First-principles data

- ordered ZnS0.2Se0.8 (No. 160): PBE lattice parameter a 4.016 Å, c lattice constant 49.19 Å, volumetric mass density 4.894 g cm⁻³, mean nearest-neighbour distance 2.443 Å, minimum interatomic distance 2.360 Å
- TiMo3Al2C2 (No. 156), N_C (next to 3 Mo and 3 Ti), sublattice concentration 1/8: PBEsol lattice parameter a 3.001 Å, c lattice constant 13.40 Å, average nearest-neighbor distance at the 6-coordinate dopant site 2.083 Å, atomic volume change ΔΩ/Ω_0 -0.308 %
- epsilon-FeSi: PBEsol lattice parameter a 4.423 Å, volumetric mass density 6.444 g cm⁻³, mean nearest-neighbour distance 2.269 Å, minimum interatomic distance 2.269 Å [measured: a = 4.49 Å (cubic), density 6.1 g/cm³ (cubic, 298 K)]
- ordered Mg0.4Cd0.2Zn0.4O (No. 160): PBE lattice parameter a 3.323 Å, c lattice constant 41.23 Å
- Co2NiCu (No. 25), Pt_Cu, 25% Pt substitution: PBEsol lattice parameter a 2.482 Å, length of lattice vector b 4.083 Å, c lattice constant 4.306 Å, average nearest-neighbor distance at the 12-coordinate dopant site 2.521 Å, atomic volume change ΔΩ/Ω_0 2.664 %
- NiCuAl2 (P4/mmm), Ga substituting for Al, 6.25% Ga: PBE lattice parameter a 2.924 Å, c lattice constant 5.942 Å, average nearest-neighbor distance at the 14-coordinate dopant site 2.726 Å, atomic volume change ΔΩ/Ω_0 0.140 %
- anatase HfO2, biaxially strained by -0.5% in the (001) plane: PBEsol lattice parameter a 3.953 Å, c lattice constant 10.53 Å
- ordered GaSe0.875S0.125 (No. 8): PBE+D3(BJ) lattice parameter a 13.02 Å, length of lattice vector b 7.517 Å, c lattice constant 8.203 Å, volumetric mass density 4.901 g cm⁻³, mean nearest-neighbour distance 2.444 Å, lattice parameter β (conventional cell) 105.3 °
- NbP (No. 43), S_P, +0.75% equibiaxial strain parallel to (110), S doping level 5.56%: PBEsol lattice parameter a 4.669 Å, length of lattice vector b 4.726 Å, c lattice constant 11.39 Å, average nearest-neighbor distance at the 6-coordinate dopant site 2.525 Å, atomic volume change ΔΩ/Ω_0 -0.142 %
- arsenopyrite-type CoSb2: PBE lattice parameter a 6.531 Å, length of lattice vector b 6.411 Å, c lattice constant 6.567 Å, volumetric mass density 8.204 g cm⁻³, mean nearest-neighbour distance 2.538 Å, lattice parameter β (conventional cell) 117.1 ° [measured: a = 6.508, b = 6.388, c = 6.543 Å (powder, on the paper's own axes), density 8.34 g/cm³ (300 K)]
- β-Ga2Se3, Ge_Ga (site 1 of 2), 8.33% Ge substitution: r²SCAN lattice parameter a 6.743 Å, length of lattice vector b 11.82 Å, c lattice constant 6.714 Å, average nearest-neighbor distance at the 4-coordinate dopant site 2.544 Å, atomic volume change ΔΩ/Ω_0 1.261 %
- ordered MgSe0.75Te0.25 (No. 8): PBEsol lattice parameter a 14.21 Å, length of lattice vector b 4.289 Å, c lattice constant 7.417 Å, volumetric mass density 3.447 g cm⁻³, mean nearest-neighbour distance 2.592 Å, lattice parameter β (conventional cell) 100.2 °
- ordered SrHf0.5Zr0.5O3 (No. 87): PBE lattice parameter a 5.797 Å, c lattice constant 8.364 Å, volumetric mass density 6.391 g cm⁻³, mean nearest-neighbour distance 2.197 Å, minimum interatomic distance 2.082 Å
- ordered TiGe0.25Si1.75 (No. 5): r²SCAN lattice parameter a 8.561 Å, length of lattice vector b 8.283 Å, c lattice constant 4.811 Å
- gamma''-FeN: PBEsol lattice parameter a 4.175 Å, volumetric mass density 6.375 g cm⁻³, mean nearest-neighbour distance 1.808 Å, minimum interatomic distance 1.808 Å [measured: a = 4.307 Å (diffraction)]
- gamma-GaSe (R3m), Bi substituting for Se (site 2 of 2), 1 in 14: r2SCAN+D3(BJ) lattice parameter a 3.806 Å, c lattice constant 23.70 Å, average nearest-neighbor distance at the 3-coordinate dopant site 2.657 Å, atomic volume change ΔΩ/Ω_0 1.333 %
- B2 MgY (No. 221): PBE lattice parameter a 3.799 Å, volumetric mass density 3.429 g cm⁻³, mean nearest-neighbour distance 3.290 Å, minimum interatomic distance 3.290 Å [measured: a = 3.79 Å (CsCl type, 298 K)]
- CoPt2NiSi2 (No. 160): r²SCAN lattice parameter a 3.808 Å, c lattice constant 19.60 Å
- Lu2CoGa8 (No. 123), Al_Ga (site 1 of 3), 6.25% Al substitution: PBE lattice parameter a 4.189 Å, c lattice constant 10.99 Å, average nearest-neighbor distance at the 3-coordinate dopant site 2.488 Å, atomic volume change ΔΩ/Ω_0 -0.514 %
- VNbO4 (No. 22): PBEsol lattice parameter a 5.456 Å, length of lattice vector b 5.457 Å, c lattice constant 9.629 Å, volumetric mass density 4.815 g cm⁻³, mean nearest-neighbour distance 1.969 Å, average distance from V to its 6 nearest neighbors 1.987 Å
- Pd2SbHg (Fm-3m): LDA lattice parameter a 6.525 Å
- W2C (P-31m), B substituting for C (site 1 of 2), 1 in 9: PBE lattice parameter a 5.258 Å, c lattice constant 4.768 Å, average nearest-neighbor distance at the 6-coordinate dopant site 2.137 Å, atomic volume change ΔΩ/Ω_0 0.520 %
- Pt2SSe3 (P2/m): r2SCAN+D3(BJ) lattice parameter a 8.238 Å, length of lattice vector b 3.680 Å, c lattice constant 8.294 Å, volumetric mass density 8.863 g cm⁻³, mean nearest-neighbour distance 2.459 Å, lattice parameter β (conventional cell) 100.8 °
- zinc-blende Si0.5Ge0.5, Al_Si, sublattice concentration 1/16: PBEsol lattice parameter a 5.551 Å, average nearest-neighbor distance at the 4-coordinate dopant site 2.447 Å, atomic volume change ΔΩ/Ω_0 0.614 %
- HfTa2NbC4 (No. 65): PBE lattice parameter a 6.389 Å, length of lattice vector b 9.034 Å, c lattice constant 3.190 Å
- Ta2NbW3 (No. 6): PBE lattice parameter a 3.225 Å, length of lattice vector b 4.606 Å, c lattice constant 7.050 Å, volumetric mass density 16.39 g cm⁻³, mean nearest-neighbour distance 2.756 Å, average distance from Nb to its 8 nearest neighbors 2.810 Å
- HfMoAs4 (No. 8): PBEsol lattice parameter a 9.337 Å, length of lattice vector b 3.357 Å, c lattice constant 7.848 Å, volumetric mass density 8.863 g cm⁻³, mean nearest-neighbour distance 2.596 Å, lattice parameter β (conventional cell) 119.0 °
- WSiC2 (P3m1), Al substituting for Si (site 1 of 2), 1 in 8: PBEsol lattice parameter a 3.122 Å, c lattice constant 11.00 Å, average nearest-neighbor distance at the 4-coordinate dopant site 1.983 Å, atomic volume change ΔΩ/Ω_0 1.165 %
- HfZr2N3 (No. 139): PBEsol lattice parameter a 3.206 Å, c lattice constant 13.60 Å, volumetric mass density 9.572 g cm⁻³, mean nearest-neighbour distance 2.238 Å, minimum interatomic distance 2.208 Å
- TaNbO5 (No. 6), Cl_O (next to 2 Ta), sublattice concentration 1/20: r²SCAN lattice parameter a 3.835 Å, length of lattice vector b 3.900 Å, c lattice constant 6.926 Å, average nearest-neighbor distance at the 2-coordinate dopant site 2.432 Å, atomic volume change ΔΩ/Ω_0 0.925 %
- Nb2W2Mo (I4/mmm): r²SCAN lattice parameter a 3.207 Å, c lattice constant 16.14 Å
- beta-Ag8SnSe6: PBE lattice parameter a 8.102 Å, length of lattice vector b 7.929 Å, c lattice constant 11.23 Å [measured: a = 11.07 Å (β', 298 K, on the paper's own axes)]